Computed values

Compound, Symmetry, System, Functional, Remark, V/N [Å^3/atom], observed
Na2Ga2GeS6, Fdd2, -, AM05, -, 24, "volume = 23.31 Å³/atom (293 K, diffraction)"
cotunnite-type SrH₂, No. 62, -, vdW-DF2, -, 16, "volume = 14.93 Å³/atom (293 K, diffraction)"
CsLiSO4, Pnma, -, LDA, -, 15, volume = 16.25 Å³/atom (diffraction)
KEuPSe4, P21/m, -, revPBE+D3, -, 27, "volume = 29.30 Å³/atom (173 K, diffraction)"
rhombohedral BiI₃, -, -, rVV10, -, 43, volume = 42.23 Å³/atom (diffraction)
orthorhombic PbCl₂, -, -, r2SCAN0, -, 27, volume = 25.91 Å³/atom (diffraction)
Zn₃P₂S₈, No. 118, -, r2SCAN0, -, 21, volume = 21.31 Å³/atom (diffraction)
rhombohedral Bi, No. 166, -, rVV10, -, 37, volume = 35.38 Å³/atom (diffraction)
rock-salt SmTe, Fm-3m, 4f electrons in the valence, RPBE, -, 36, -
K2Mo3O10, C2/c, -, LDA, -, 15, volume = 16.02 Å³/atom (diffraction)
Fe4O5, Cmcm, -, LAK, -, 10, volume = 9.94 Å³/atom (diffraction)
Tl₂Hg₃S₄, No. 15, -, r²SCAN, -, 27, "volume = 25.07 Å³/atom (293 K, diffraction)"
Y2C electride, R-3m, -, r2SCAN+D4, -, 23, volume = 22.71 Å³/atom (diffraction)
covellite CuS, P63/mmc, -, rev-vdW-DF2, -, 17, volume = 17.01 Å³/atom (diffraction)
TiNiSb, No. 216, -, optB86b-vdW, -, 17, volume = 16.87 Å³/atom (diffraction)
BiCuOSe, P4/nmm, -, revPBE+D3, -, 17, -
ReB₄, No. 194, -, optB88-vdW, -, 8, -
LiSn₂As₂, No. 166, -, r2SCAN+D4, -, 23, -
BiMnO3, C2/c, -, GGA-PBEsol, -, 12, -
Cs2Sb, Pnma, -, GGA-PBEsol, -, 47, volume = 46.27 Å³/atom (diffraction)
Ba₄Ga₄SnSe₁₂, No. 114, -, r2SCAN+D4, -, 29, "volume = 28.69 Å³/atom (153 K, diffraction)"
Heusler Ru₂HfSn, -, -, HSE, -, 16, -
InBr₃, No. 12, -, revTPSS, it relaxed far from the starting structure, 40, volume = 30.33 Å³/atom (diffraction)
pyrochlore Y₂Ti₂O₇, -, -, r2SCAN0, -, 11, "volume = 11.70 Å³/atom (293 K, diffraction)"
TlTaS₃, No. 62, -, vdW-DF3-opt2, -, 23, volume = 22.97 Å³/atom (diffraction)
Te-I, -, -, LAK, -, 42, volume = 34.00 Å³/atom (diffraction)
YGa₂, No. 191, -, LDA, -, 20, volume = 21.10 Å³/atom (diffraction)
LaAu₂Ge₂, No. 139, -, SCAN, -, 21, -
cubic SiP₂, -, -, optB86b-vdW, -, 16, volume = 15.36 Å³/atom (diffraction)
YRh2, Fd-3m, -, revPBE+D3, -, 17, volume = 17.29 Å³/atom (diffraction)
Na7Co2O6, C2/c, -, GGA-PBEsol, -, 14, volume = 14.47 Å³/atom (diffraction)
rhombohedral CrBr₃, -, -, PBE+D3, D3 may have made this false, 26, volume = 25.74 Å³/atom (diffraction)